Simulation summary

Q: What does r2SCAN meta-GGA give for HfTiCrIr in I4/mmm (remark: doubtful)?
A: The electronic DOS in a window of about ±0.4 eV centered on the Fermi energy is 0.547 states/eV per atom, the spin polarization near E_F is -63.82 %, the G_VRH is 84.34 GPa, the E_Hill is 217.3 GPa, the maximum local spin moment is 1.800 μ_B and the ΔE_mix vs. P4/mmm Hf2CrIr and P4/mmm Ti2CrIr is 10.25 meV atom⁻¹.

Q: What does MACE-MPA-0 (machine-learned potential) give for substitutional tin on the aluminum site in Hf2PdAl3 in P63/mmc (1 in every 18 substituted)?
A: The substitutional energy is 0.84 eV.

Task: estimate the r2SCAN meta-GGA result for the (010) face of IrNi5 in Amm2 (5.1 Å thick layer).
Answer: mean NN distance 2.395 angstrom, height difference between the highest and lowest nuclei in the film 3.751 angstrom and smallest interatomic separation 2.361 angstrom

Q: What does HISS+SOC give for the (010) face of BiNbO4 in C2/c (16.8 Å thick layer)?
A: The computed energy band gap is 3.95 eV.
When BiNbO4 (Pnna) is measured, the optical gap is 3.08 eV (at an unstated temperature, by diffuse reflectance, on a polycrystal).